DFT (PBE) run on PbCu₂O₂ (No. 15), (010)-plane biaxial strain: -2.25% finished: energy relative to the unstrained cell = 4.257 meV/atom, mean in-plane stress, positive in tension = -1.850 GPa
DFT (PBEsol) run on In2Ga3AlAs6 (P3m1), +0.5% biaxial strain in the (0001) plane finished: strain normal to the (0001) plane = -0.262 %
DFT (PBEsol) run on PbLa₂S₄ (No. 122), (110)-plane biaxial strain: -1.6% finished: strain normal to the (110) plane = 1.754 %
DFT (PBEsol) run on SnSi₂O₆ (No. 5), +1.5% strain applied along the [100] axis finished: lattice constant a = 9.339 Å, lattice constant b = 4.852 Å, lattice constant c = 5.650 Å, density = 3.514 g/cm³, mean distance to the nearest neighbour = 1.660 Å, shortest distance from O to its first shell of neighbours = 1.621 Å
PBE+D3(BJ) run on Zr₂HfS₅Se (No. 156) finished: hole mass (harmonic mean over directions) = 0.303 m_e, shear modulus (Hill average) = 27.82 GPa, Young's modulus (Hill average) = 67.51 GPa, elastic constant C11 = 136.5 GPa, elastic constant C12 = 26.58 GPa
EAM (force field) run on Cu (Fm-3m), +1.5% biaxial strain in the (110) plane finished: volume = 12.3 Å³/atom; vs lab value: unstrained Cu (Fm-3m): volume 11.81 Å³/atom (diffraction)
DFT (r2SCAN) run on Ni₃Co₃Li₂C₂ (No. 115) finished: net moment = 0.53 μB/atom
PBE+D3 run on GaIn₃SbAs₃ (No. 6) (remark: doubtful: the cell isn't fully relaxed) finished: calculated band gap = 0.00 eV
SevenNet-l3i5 (machine-learned potential) run on Cd2SeTe (P3m1), +2.25% biaxial strain in the (0001) plane finished: lowest optical phonon at the zone centre (negative if imaginary) = 30.97 cm⁻¹
DFT (PBEsol) run on FeNi3B4 (Cm) finished: lattice constant a = 5.770 Å, lattice constant b = 5.960 Å, lattice constant c = 3.901 Å, density = 7.332 g/cm³, mean distance to the nearest neighbour = 1.932 Å, β of the conventional cell = 111.7 °
DFT (LDA) run on In₄Sb₂AsP (No. 111) (remark: doubtful: it includes the strain energy of another functional's geometry) finished: energy of formation = -0.09 eV/atom
DFT (PBEsol) run on PbHgLa₂Si₂ (No. 44) finished: volume = 25.2 Å³/atom